DFT results

We ran PET-MAD, by classical dynamics at 300 K on Ti₅VC₅ in C2/m, No. 12 (temperature: 1600) and found that its linear thermal expansivity at room temperature by molecular dynamics using a universal machine-learned force field is 7.2 ppm/°C. When La₂Mg₅Zn₁₂ in R3̄m, No. 166 is calculated with r2SCAN+rVV10, the ρ is 5.78 g/cm3, the energy above the lowest-energy combination of other phases is 35 meV/atom, the cohesive energy is 2.21 eV atom⁻¹ and the electronic DOS g(E_F) is 0.28 per eV per atom. We ran r2SCAN on Ti₂NbO₆ in P4₂/mnm, No. 136 and found that its bulk modulus K is 227 GPa. We ran r2SCAN on strontium cerate in Pnma, No. 62 and found that its shear modulus G is 54 GPa and its elastic modulus is 142 GPa. When Ba₂CuScO₄ in P4/mmm, No. 123 is calculated with the study of doping limits (r2SCAN, against HSE06's band edges), the n-type dopability limit below the conduction-band minimum (CBM) is 0.73 eV and the p-type Fermi-level pinning energy above the valence-band maximum is 0.51 eV. We ran r2SCAN+rVV10 on ScTiSb in I4/mmm, No. 139 and found that its ΔE_f is -0.82 eV atom⁻¹. We ran r2SCAN on the Sᵢ defect in TiGeSi in C2/c, No. 15 (remark: with the framework broken) and found that its S binding energy (one added atom) is -2.86 eV. As measured, Bi2Ga4O9 (Pbam) has a band gap of 2.75 eV (powder). We ran HSE06 on Bi₂Ga₄O₉ in Pbam, No. 55 and found that its theoretical E_g is 4.32 eV.